Computed values

compound & space group & system & experimental value & functional & remark & result \\
\hline
CuAu-ordered copper aluminum disulfide & - & Co_{Cu} defect, 1 out of 16 & - & Hartree-Fock & - & net spin magnetic moment per cell 2 μ_B; maximum site-projected spin moment 1.953 μ_B \\
ordered MoSe1.5Te0.5 & C2/m & - & - & OFR2 & - & direction-averaged hole mass mh (harmonic mean) 1.338 mₑ \\
Ag2CuInS4 & I-4 & - & - & PBEsol & - & density of states N(E) averaged over approximately EF ± 0.2 eV 0.687 states/eV per atom; polycrystalline shear modulus in the Voigt-Reuss-Hill approximation 12.18 GPa; Hill Young's modulus EH 34.63 GPa; elastic stiffness constant C11 82.40 GPa; elastic stiffness constant C12 72.81 GPa; elastic stiffness constant C13 68.36 GPa \\
strontium orthostannate & Cmce & Ir_{Sn} defect, 1 out of 4 & undoped Sr2SnO4 (Cmce): optical gap = 4.6 eV (roughly, at an unstated temperature, by optical absorption) & HSE06 & - & theoretical widest gap in the density of states around EF 1.618 eV; theoretical ε(lowest unoccupied) − ε(highest occupied) 1.618 eV; net spin magnetic moment per cell 1 μ_B; maximum site-projected spin moment 0.584 μ_B \\
VMn2As & Fm-3m & P substituting for As, 1 in 8 & - & r2SCAN & - & a-axis length 5.660 Å; ⟨d⟩ from the doped site to its 8 NNs 2.411 Å; ΔV_atom/V_atom -0.924 % \\
Al1 Mo1 N1 Ti1 & P63mc & W_{Mo} defect, 1 out of 8 & - & HSE06 & - & substitution energy 0.42 eV \\
(111)-oriented N1 Sc6 Sn2 surface & Fm-3m & 5.1 Å thick film & - & r²SCAN+D3(BJ)-ATM & - & vacuum work function 3.88 eV \\
Co2VGe2 & I4/mmm & - & - & HSE06 & doubtful: the cells may be in different spin or electronic states, so their differences needn't come from the stated change & density of states N(E) averaged over approximately EF ± 0.4 eV 0.232 states/eV per atom; spin polarisation near the Fermi level -39.03 %; maximum site-projected spin moment 2.469 μ_B \\
K3 O9 Ta2 Zr1 & P-3m1 & V_{K}^× defect (site 1 of 2), 45-atom cell, chemical potentials of the pure elements & - & SOGGA11 & doubtful: it includes the strain energy of another functional's geometry & E_f 2.98 eV \\
CuFe2S3 & Pnma & (010) surface, 4.8 Å film & - & LDA & - & vacuum work function 5.04 eV \\
(10-10)-oriented V2GaC MAX phase surface & - & 12.6 Å thick film & - & HSE06 & - & vacuum work function 3.78 eV \\
Cd1 Pb3 S1 Se1 Te2 & Fmmm & - & - & r2SCAN & doubtful: the cell and its end members may not have kept one structure & mixing energy relative to Pb4SSeTe2 and Cd4SSeTe2 in the Pmmm structure -17.11 meV/atom \\
stannite Cu2ZnGeS4 & I-42m & Pt substituting for Ge, 1 in 4 & - & SevenNet-0 (machine-learned potential) & - & substitution energy 0.60 eV \\
O1 Rb2 S2 Zn2 & C2/m & V_{S}^× defect, supercell of 28 atoms & - & HISS & - & theoretical widest gap in the density of states around EF 2.168 eV; theoretical ε(lowest unoccupied) − ε(highest occupied) 2.168 eV \\
(001)-oriented plutonium dodecaboride surface & Fm-3m & 3.7 Å thick film & - & PET-OMat-S (machine-learned potential) & - & specific surface energy 3.19 J/m² \\
Br4 Ca1 Li2 & C2/m & S_{Br} defect (3-fold site), 1 out of 20 & - & r²SCAN0 & doubtful & theoretical widest gap in the density of states around EF 3.688 eV \\
rock-salt cadmium telluride & Fm-3m & - & CdTe (phase not stated): band gap = 1.5 eV (unstressed) & HSE06 & - & theoretical E_gap 0.00 eV \\
Pt4 S2 Se3 Te3 & Pm & Se_{Te}^× defect (site 3 of 3), 24-atom cell, chemical potentials of the pure elements & - & rev-vdW-DF2 & doubtful: it includes the strain energy of another functional's geometry & E_f -0.28 eV \\
Bi2O2Te & I4/mmm & Cu substituting for Bi, 1 in 10 & - & HISS & - & net spin magnetic moment per cell 1.777 μ_B; maximum site-projected spin moment 0.754 μ_B \\
Si5 Yb3 & P31m & In_{Si} defect (3-fold site), 1 out of 15 & - & mBEEF & doubtful: it includes the strain energy of another functional's geometry & substitution energy 0.96 eV \\
ZrS2 & R-3m & sheet, 2 layers & - & vdW-DF3-opt1 & - & electron affinity 5.63 eV \\
(010)-oriented Cu1 Ni1 Ru1 surface & Imm2 & 9.0 Å thick film & - & optB86b-vdW & - & density of states N(E) averaged over approximately EF ± 0.2 eV 1.425 states/eV per atom; spin polarisation near the Fermi level -14.87 %; maximum site-projected spin moment 0.621 μ_B \\
ZrNi2Ge3 & I4/mmm & Bi substituting for Ge (5-fold site), 1 in 12 & - & r²SCAN+SOC & - & density of states N(E) averaged over approximately EF ± 0.4 eV 0.411 states/eV per atom \\
IrB & P4/nmm & (100) surface, 17.1 Å film & - & PBEsol & - & vacuum work function 5.11 eV \\